Simulation summary

CaGeN in #129 | r²SCAN+rVV10 | net magnetic moment μ 0.00 μ_B/atom
Hf₂CN in #166 | phonons alone in PBEsol, at 300 K | electron mean free path at 300 K 10.5 nm
tetragonal YC2 in I4/mmm | r2SCAN | ΔEf -0.35 eV per atom; vs experimental value: formation enthalpy = -98.01 kJ/mol, or -0.3386 eV/atom (High-temperature mass spectrometry of De Maria et al.)
LiTiIrPt in F-43m | r2SCAN | theoretical density 13.37 g/cm3 | cohesion energy 5.60 eV per atom | DOS(EF) 0.114 per eV per atom
SrPd₂Zn₃ in #191 | PBEsol | bulk resistivity at room temperature 10.7 μΩ-cm
Na3BAs2 in R-3c | r²SCAN+rVV10 | calculated E_gap 1.87 eV
Ce₅Sm₂O₁₃ in #160 | r²SCAN, of the electrons alone, at long wavelengths | refractive index n 2.449 | Δn 0.070
MgGePCl₃ in #6 | HSE06 | calculated lowest direct bandgap 3.20 eV
AgAlI₄ in #82 | r²SCAN+rVV10 | net magnetic moment μ 0.00 μ_B/atom
Na₂HfF₆ in #15 | r2SCAN | total (electronic + ionic) dielectric constant 12.4
SrAuAl in Pnma | r2SCAN | net magnetic moment μ 0.00 μ_B/atom
Ir₄PtBe₇ in #123 | r²SCAN+rVV10 | calculated E_gap 0.00 eV
SbOF in #146 | r²SCAN+D4 | ΔEf -1.85 eV per atom
Hg₂TaOF₅ in #38 | HSE06 | calculated lowest direct bandgap 4.08 eV
KNaPdTe₂ in #36, gap: own, wavelength: 2000, thickness: 500 | r²SCAN with independent particles and r²SCAN's gap, at 2000 nm | n at 2000 nm 3.02 | optical birefringence at 2000 nm 1.105
Rb₆(TeO₃)TeF₂ in #160 | an optimally tuned hybrid (PBE-based, with a spin-orbit correction) | calculated lowest direct band gap minus fundamental band gap from the optimally tuned hybrid 0.09 eV
TiSn₂O₆ in #8 | r2SCAN | volume 12.3 Å3/atom
Zr₃VBe₃Si₃ in #38 | r2SCAN | theoretical density 4.95 g/cm3 | cohesion energy 5.34 eV per atom | DOS(EF) 0.263 per eV per atom
CoSb₃ skutterudite | HSE06 | calculated E_gap 0.79 eV; vs experimental value: band gap = 0.23 eV (skutterudite)
Tl₄BaV₂O₈ in #166 | G0W0 with spin-orbit coupling | calculated E_gap 3.98 eV
Ge(NH₂)₂ in #15 | r²SCAN+rVV10 | ΔEf -0.25 eV per atom
α-NaFeO2-type KBiS₂ | r2SCAN | calculated EP at the smallest direct gap 0.38 eV | calculated optical absorption edge minus bandgap 0.57 eV
NaHoTi₂O₆ in #26 | r2SCAN | theoretical density 5.75 g/cm3 | decomposition energy (negative if stable) -27 meV per atom
RbNaSiO₃ in #7 | r2SCAN | theoretical density 3.38 g/cm3 | decomposition energy (negative if stable) 27 meV per atom | cohesion energy 5.00 eV per atom
PbInSe₂ in #166 | r2SCAN | theoretical density 7.35 g/cm3 | decomposition energy (negative if stable) 112 meV per atom | cohesion energy 3.13 eV per atom | DOS(EF) 0.53 per eV per atom
CsRbSeO₄ in #164 | r2SCAN | net magnetic moment μ 0.00 μ_B/atom
CsCuZnS2 in I-4m2 | r²SCAN+rVV10 | theoretical density 4.95 g/cm3 | decomposition energy (negative if stable) 13 meV per atom | cohesion energy 3.49 eV per atom; vs experimental value: CsCuZnS2 (phase not stated): density = 4.78 g/cm³ (calculated from X-ray cell)
Cs2OsO4F2 in Cm, temperature: 300 | Boltzmann equation in PET-MAD, on a structure that the potential relaxed and DFT didn't | average phonon thermal conductivity at 300 K from Boltzmann transport with an ML potential 0.76 W/mK | maximum directional lattice thermal conductivity κ_lat at T = 300 K (BTE with MLIP force constants) 0.92 W/mK | lattice thermal conductivity along the least conductive direction at 300 K (BTE, machine-learned potential) 0.63 W/mK | κph anisotropy ratio (max/min, 300 K, MLFF + BTE) 1.45 | mean phonon thermal conductivity κph at 300 K for isotopically pure material (Boltzmann transport, machine-learned force field) 0.76 W/mK | average fractional linewidth Γ/ω at T = 300 K from the phonon BTE with an ML potential 5.8 %
NaLi2H3 in Cmc21, carriers: holes | a thermal average over PBEsol's bands (fitted to HSE06's) | HSE06 hole conductivity mass m*_cond 1.885 m0
KLiHfSe₃ in #63 | HSE06 | calculated E_gap 1.89 eV
Li2Pb2Te3 in R-3m | r2SCAN | volume 30.0 Å3/atom
LiSbO₃ in #161 | DD-r²SCANH with spin-orbit coupling | DD-r2SCANH minimum direct gap minus fundamental gap 0.11 eV